Computed values

When Ni4 Re1 Y1 in F-43m, #216 is calculated with PET-OMat-S (machine-learned potential), the lowest optical phonon at the zone centre (negative if imaginary) is 63.59 cm⁻¹.
When Al2TaC2 in Immm (at 3 GPa) is calculated with r2SCAN-L, the volume is 11.7 Å³ per atom.
We ran LDA on Br4 Ti2 Zn1 in C2/m, #12 (remark: doubtful: it includes the strain energy of another functional's geometry) and found that its formation energy is -1.09 eV per atom.
We ran WC on Ga3NP2 in P3m1 and found that its formation energy is -0.21 eV per atom.
We ran GGA-PBEsol on Ni2Cu4Al9 in P-3m1 and found that its volume is 14.1 Å³ per atom.
We ran GGA-PBEsol on Mn1 Ni2 Pt1 in P4/mmm, #123 (remark: without LO-TO splitting) and found that its highest zone-center phonon frequency is 265 cm⁻¹.
When I6 K2 Mg1 Pb1 in Fm-3m, #225 is calculated with HSE, the density is 3.989 g/cm³, the mean distance to the nearest neighbour is 3.205 Å, the lattice constant a is 12.13 Å and the mean distance from the Mg site to its 6 nearest neighbours is 2.901 Å.
We ran HSE on Ag7 Au1 Ca2 P4 in Pm, #6 ((001) biaxial strain, ε_∥ = +2.4%, ε_⊥ = 0) and found that its density of states within about 0.4 eV of the Fermi level is 0.100 states/eV per atom.
When Ge1 O4 Zr1 in I4_1/a, #88 is calculated with GGA-PBEsol, the volume is 10.4 Å³ per atom. Experiment gives it a volume of 10.41 Å³/atom (diffraction).
We ran r²SCAN on Al1 As1 H1 Na1 in P6_3mc, #186 and found that its bulk modulus is 40 GPa.
When Pb4 S1 Se1 Sn4 Te6 in P-1, #2 is calculated with r²SCAN, the density is 7.112 g/cm³, the mean distance to the nearest neighbour is 3.088 Å, the lattice constant a is 7.764 Å, the lattice constant b is 8.951 Å, the lattice constant c is 8.952 Å and the mean distance from the Pb site to its 6 nearest neighbours is 3.211 Å.
When In2 Rh1 in I4/mcm, #140 is calculated with LDA (VWN)+SOC, the density of states within about 0.4 eV of the Fermi level is 0.516 states/eV per atom.
We ran r2SCAN+D3(BJ) on C3 Cl3 N3 in C2/c, #15 (remark: doubtful) and found that its hole mass (harmonic mean over directions) is 1.771 m_e.
We ran GLLB-SC on C2H6N10O2 in P-1 (remark: doubtful) and found that its hole mass (harmonic mean over directions) is 4.674 m_e.
We ran LDA on Nb3AlN2 in P63/mmc (-2% biaxial strain in the (0001) plane) and found that its density of states within about 0.4 eV of the Fermi level is 0.636 states/eV per atom.
We ran r2SCAN+rVV10 on LaCrCl2F4 in I4/mmm (no spin) and found that its theoretical band gap is 0.00 eV.